DFT results

When Ge8PbSn3 (P3m1, no. 156) is calculated with r2SCAN meta-GGA, the lowest q = 0 optical phonon frequency ν_opt (minus sign if imaginary) is 27.54 cm-1.

When IrO3Sr2 (Immm, no. 71) (lattice fixed to that of Ba2IrO3) is calculated with r2SCAN meta-GGA, the lowest q = 0 optical phonon frequency ν_opt (minus sign if imaginary) is 57.88 cm-1.

When BeSSeTeZn2 (Cm, no. 8) is calculated with SOGGA11, the formation energy per atom is -0.57 eV per atom.

When AgSe2Tl (R-3m, no. 166) (biaxially strained by -1.2% in the (11-20) plane) is calculated with DFT (PBEsol), the lowest q = 0 optical phonon frequency ν_opt (minus sign if imaginary) is 62.06 cm-1.

When GeMgO6Sc2 (R-3, no. 148) is calculated with DFT (PBEsol), the static dielectric constant ε_0 is 14.8.

We ran DFT (PBEsol) on Cd2HgSe3 (P-4m2, no. 115) and found that its volume per atom is 28.4 Å³/atom.

When PbBr3 (C2/m) is calculated with rVV10, the lowest q = 0 optical phonon frequency ν_opt (minus sign if imaginary) is 25.76 cm-1.

When AuCuIn2Ni (Cm, no. 8) is calculated with r2SCAN meta-GGA, the volume per atom is 17.4 Å³/atom.

We ran HSE06 hybrid DFT on CN5Nb4Ti2 (P3m1, no. 156) and found that its volume per atom is 10.5 Å³/atom.

We ran DFT-LDA on Al6PAs5 (P-4m2) (remark: doubtful: it includes the strain energy of another functional's geometry) and found that its formation energy per atom is -0.49 eV per atom.

We ran r2SCAN meta-GGA on Rb2SeI6 (Fm-3m) and found that its electron effective mass is 0.25 m₀.

When C2NbSc (R-3m, no. 166) is calculated with r2SCAN meta-GGA, the formation energy per atom is -0.81 eV per atom.

We ran HSE06 hybrid DFT on AgBTi (Cmcm, no. 63) (biaxially strained by +2.4% in the (100) plane) (remark: without LO-TO splitting) and found that its highest Γ-point phonon frequency is 784 cm-1.

We ran PBEsol+SOC on CrCu5 (Cmmm, no. 65) (remark: not the ground state) and found that its net magnetization is 0.63 μB/atom.

We ran SevenNet-0 (machine-learned potential) on Ag3LaZn2 (P6/mmm, no. 191) and found that its single-crystal elastic constant C44 is 22.58 GPa, its Voigt-Reuss-Hill Poisson ratio ν_VRH is 0.368, its longitudinal sound speed in the polycrystalline material is 3.638 km/s, its polycrystalline shear wave velocity is 1.663 km/s and its Debye temperature Θ_D from the average sound velocity is 204.1 K.

When AsAu2 (Fm-3m, no. 225) is calculated with r2SCAN meta-GGA, the volume per atom is 20.2 Å³/atom.

When ordered MgS0.25Se0.75 (R3m, no. 160) is calculated with r2SCAN meta-GGA, the formation energy per atom is -1.51 eV per atom.

We ran revM11 on pentafluorophosphorane (PF5) (P6_3/mmc, no. 194) (external pressure of 1 GPa) and found that its calculated E_g^dir is 15.84 eV.

When InN3ScY (Imm2, no. 44) is calculated with DFT (PBEsol), the Debye temperature Θ_D from the average sound velocity is 577.8 K.

We ran r2SCAN meta-GGA on RuY2Zn (P4/mmm, no. 123) and found that its resistivity ρ at 300 K is 20.3 μΩ·cm.

We ran r2SCAN meta-GGA on AgZnScSe3 (Cm) and found that its formation energy per atom is -1.02 eV per atom.

When BaCaW2O8 (I-4m2) is calculated with HSE06 hybrid DFT, the lowest q = 0 optical phonon frequency ν_opt (minus sign if imaginary) is -35.78 cm-1.

We ran DFT (PBEsol) on Sr3As2P (P-62m) and found that its single-crystal elastic constant C44 is 31.70 GPa, its frequency of the highest optical mode at Γ in the computed cell is 399.0 cm-1, its Voigt-Reuss-Hill Poisson ratio ν_VRH is 0.253, its longitudinal sound speed in the polycrystalline material is 4.377 km/s, its polycrystalline shear wave velocity is 2.517 km/s and its Debye temperature Θ_D from the average sound velocity is 270.9 K.

When HgCd4SSe4 (R3m) is calculated with DFT (PBEsol), the volume per atom is 27.6 Å³/atom.

When Co4CuZr5 (P4/mmm, no. 123) is calculated with DFT (PBEsol) (remark: without LO-TO splitting), the highest Γ-point phonon frequency is 235 cm-1.

When Cu2In3 (P-3m1) (on the lattice of Ni2In3) is calculated with HSE06 hybrid DFT, the calculated band gap E_g is 0.00 eV.

We ran GFN1-xTB (tight binding) on As5Ga6Sb (Pmm2, no. 25) and found that its shear modulus (VRH average) is 27.93 GPa, its polycrystalline Young's modulus (Hill) is 71.95 GPa, its Voigt-Reuss-Hill Poisson ratio ν_VRH is 0.288, its empirically estimated Vickers hardness is 4.218 GPa, its longitudinal sound speed in the polycrystalline material is 4.295 km/s and its polycrystalline shear wave velocity is 2.344 km/s.

When Ir2P2STe (P2_1, no. 4) is calculated with r²SCAN0, the calculated band gap E_g is 2.64 eV.

As measured, Zr2N2S (P63/mmc) has an optical gap of 2.9 eV (film, nanostructure, 99 nm, ellipsometry). When Zr2N2S (P-3m1) (-1.6% uniaxial strain along [0001]) is calculated with GLLB-SC, the calculated band gap E_g is 1.81 eV.

We ran PBEsol+SOC on ordered Hf0.5Ti0.5Ag (P4mm, no. 99) and found that its density of states within about 0.2 eV of the Fermi energy is 0.583 states/eV per atom and its ⟨v_F⟩ is 4.089 10⁵ m/s.

When AuIn2 (Fm-3m) is measured, the volume is 22.91 Å³/atom (diffraction). When AuIn2 (C2/c, no. 15) is calculated with DFT (PBEsol), the volume per atom is 21.7 Å³/atom.

We ran DFT-LDA on NiAs-type titanium(II) selenide ((11-20) biaxial strain, ε_∥ = +2%, ε_⊥ = 0) and found that its lowest q = 0 optical phonon frequency ν_opt (minus sign if imaginary) is 167.2 cm-1.